Calculated properties

## Mg6AlSn (P-6m2), Cd substituting for Mg (site 2 of 2), 1 in 18
DFT-PBE results
D(E) averaged from about 0.4 eV below to about 0.4 eV above EF: 0.432 states/eV per atom

## GaS (P-6m2), sheet, 1 layer
HSE06@PBE results
theoretical VBM–CBM gap: 3.34 eV
measured: GaS (beta-GaS, hexagonal layered, P63/mmc): band gap = 2.44 eV (few layers, 10.3 nm, spectroscopic imaging ellipsometry)

## GeS, 2D sheet
DFT-PBE results
a: 3.669 Å
b-axis lattice constant: 4.409 Å
out-of-plane distance between the outermost atoms: 2.554 Å

## KAgTe (P4/nmm), (100) surface, 14.2 Å film
PET-OMAD-S (machine-learned potential) results
γ_surf: 0.30 J/m^2

## FeNiB2 (Pmc21), (010) surface, 3.9 Å film
DFT-PBEsol results
remark: doubtful
work function Φ: 5.35 eV

## Na2TiMoO6 (R3)
DFT-PBEsol results
volume per atom: 11.2 Å3/atom

## MnZnTe2 (P-3m1)
MACE-MPA-0 (machine-learned potential) results
volume per atom: 24.5 Å3/atom

## BaSrZr2O6 (Cmmm)
DFT-PBE results
conduction-band effective mass: 0.53 mₑ

## w-BN (P63mc)
DFT-PBE results
a: 2.553 Å
c lattice constant: 4.222 Å
mass density: 3.458 g/cc
mean NN distance: 1.566 Å
separation of the closest pair of atoms: 1.566 Å
measured: a = 2.55 Å (wurtzite, 300 K), density = 3.48 g/cm³ (wurtzite, 300 K)

## InTe, substitutional Br on the Te site in a sheet, substituted fraction x = 1/18
DFT-PBE results
work function Φ: 4.04 eV

## MoSi2C3 (P3m1), neutral Si vacancy (site 2 of 2), 24-atom cell, from the pure elements
DFT-PBEsol results
remark: doubtful: it includes the strain energy of another functional's geometry
ΔEf: 5.22 eV

## (10-10) HfZr2N3 surface (P-3m1), film thickness 11.1 Å
vdW-DF-C09 results
theoretical VBM–CBM gap: 0.00 eV

## TaVH (Fdd2)
DFT-PBE results
a: 6.586 Å
b-axis lattice constant: 9.089 Å
c lattice constant: 9.150 Å
mass density: 11.30 g/cc
mean NN distance: 1.839 Å
separation of the closest pair of atoms: 1.805 Å

## HfZrTi2O8 (P1)
PBE+rVV10L results
mixing energy relative to ZrTiO4 and HfTiO4 in the Pc structure: 0.319 meV/atom

## ordered Sc0.5In0.5N (R-3m)
PET-OMat-S (machine-learned potential) results
bulk elastic modulus: 178 GPa

## lonsdaleite (C) (P63/mmc), (10-10) surface, 6.5 Å film, hydrogen-capped
r2SCAN+D4 results
ionization potential: 3.28 eV

## InGaAl2SiO8 (Cm)
PBE+D3 results
hole effective mass mh* harmonically averaged over directions: 2.705 mₑ
mixing energy relative to Ga2Al2SiO8 and In2Al2SiO8 in the C2/m structure: 16.32 meV/atom

## ordered Ge0.375Si0.625 (R3m), neutral Si-on-Ge antisite defect (site 1 of 3), 32-atom supercell
PBE0 results
theoretical largest energy gap near the Fermi level: 1.811 eV
theoretical energy gap between occupied and unoccupied states: 1.811 eV

## Li4SO (P4/mmm)
DFT-PBE results
theoretical VBM–CBM gap: 2.78 eV

## orthorhombic NiGe (Pnma)
DFT-PBE results
D(E) averaged from about 0.2 eV below to about 0.2 eV above EF: 0.271 states/eV per atom

## MgScAg2 (P4/mmm)
PET-MAD-S 1.6 (machine-learned potential) results
volume per atom: 19.3 Å3/atom

## Mg2InSn (Cmmm)
DFT-PBEsol results
D(E) averaged from about 0.4 eV below to about 0.4 eV above EF: 0.372 states/eV per atom
GH: 17.45 GPa
VRH Young's modulus: 46.81 GPa
maximum phonon frequency at Γ (simulation cell): 227.1 cm⁻¹
mixing energy relative to In3Sn and Mg3Sn in the Cmmm structure: -80.54 meV/atom

## spinel MgRh2O4
DFT-PBE results
theoretical largest energy gap near the Fermi level: 1.083 eV
theoretical energy gap between occupied and unoccupied states: 1.083 eV

## As4S4TeSe (Imm2)
PBEsol+D3 results
remark: doubtful: it relaxed to a cell whose proportions differ from the given one's by over 8%
ΔHf: 0.00 eV per atom

## PtIn2 (Fm-3m), substitutional Mg on the In site, dopant: Mg, 6.25%
DFT-PBEsol results
D(E) averaged from about 0.4 eV below to about 0.4 eV above EF: 0.399 states/eV per atom

## cubic Na2MoO4, neutral Mo-site vacancy, 28-atom supercell
vdW-DF results
net magnetic moment of the simulation cell (spin only): 6 μB
max. atomic spin moment ms: 1.454 μB

## PtPdSi (I-4m2)
SevenNet-l3i5 (machine-learned potential) results
remark: doubtful
bulk elastic modulus: 206 GPa

## ordered AlP0.75As0.25 (Cm), neutral P-site vacancy (site 3 of 3), 32-atom supercell
DFT-PBEsol results
average outward displacement of the defect's nearest neighbors: -0.177 Å
largest displacement magnitude among host-lattice atoms: 0.623 Å

## orthorhombic Mo2C
DFT (LDA) results
D(E) averaged from about 0.4 eV below to about 0.4 eV above EF: 0.569 states/eV per atom

## LiAgF2 (Pmn21), (100) surface, 9.4 Å film
DFT-PBE results
γ_surf: 0.28 J/m^2

## ordered Mg0.25Zn0.75O (R-3m)
HSE03 results
theoretical minimum direct energy gap: 2.981 eV
measured: Mg0.25Zn0.75O (alloy, wurtzite, P63mc): band gap = 3.8 eV (film, 300 K, optical absorption)

## Y4SO5 (P21212)
DFT (LDA) results
hole effective mass mh* harmonically averaged over directions: 1.051 mₑ